formula, space group, functional, remark, highest-frequency Γ mode without LO–TO splitting [cm^-1], experiment
pyrochroite manganese hydroxide, -, r2SCAN+U+rVV10, without LO-TO splitting, 3759, "highest zone-centre phonon = 3625 cm⁻¹ (powder, 295 K, infrared absorption)"
LaAg2O4, "C2/c, #15", r²SCAN, without LO-TO splitting, 556, -
Ba2(Se2O5)(SeO3), "P-1, #2", r²SCAN, has imaginary modes; without LO-TO splitting, 866, -
Ba7Ag(BO3)6, P-1, r²SCAN, without LO-TO splitting, 1325, -
Ba3CoO5, "I4/mcm, #140", r2SCAN+U, has imaginary modes; without LO-TO splitting, 707, -
CsBa2Cr2F11, I4/mmm, r2SCAN+U, without LO-TO splitting, 606, -
Y2BiF11, "Ibam, #72", r²SCAN, has imaginary modes; without LO-TO splitting, 619, -
dorallcharite (TlFe3(SO4)2(OH)6), -, r2SCAN+U, without LO-TO splitting, 3626, -
NaClO2·3H2O, P-1, r2SCAN+rVV10, without LO-TO splitting, 3617, -
CaYAgSe2S, "Cmcm, #63", r²SCAN, has imaginary modes; without LO-TO splitting, 250, -
Ag2CdSiTe2Se2, "C2, #5", r2SCAN+rVV10, without LO-TO splitting, 401, -
NaLuGeO4 (sodium lutetium germanate), "Pnma, #62", r²SCAN, without LO-TO splitting, 845, -
spinel Lu2MnSe4, -, r2SCAN+rVV10, without LO-TO splitting, 214, -
CsBe4(BO3)3, "Pnma, #62", r²SCAN, without LO-TO splitting, 1495, -
La(H2PO2)3·H2O, P-1, r2SCAN+rVV10, without LO-TO splitting, 3518, -
Ag2MgSiS4, "I-4, #82", r²SCAN, without LO-TO splitting, 497, -
scheelite-type barium molybdate, -, r²SCAN, without LO-TO splitting, 908, highest zone-centre phonon = 892 cm⁻¹ (spontaneous Raman)
Co3MnO8, R-3m, r2SCAN+U+rVV10, without LO-TO splitting, 637, -
Ag2AuF3, C2/m, r²SCAN, has imaginary modes; without LO-TO splitting, 374, -
Sr2MnZrS5, "Cmc21, #36", r²SCAN, without LO-TO splitting, 358, -
Y6UO12, R-3, r²SCAN, without LO-TO splitting, 729, -
AuRu(PO4)2, "P-1, #2", r²SCAN, without LO-TO splitting, 1125, -
SnPO3F (tin(II) monofluorophosphate), "P21/c, #14", r2SCAN+rVV10, without LO-TO splitting, 1187, -
ScNbPd2Sn2, "Pmn21, #31", r²SCAN, without LO-TO splitting, 246, -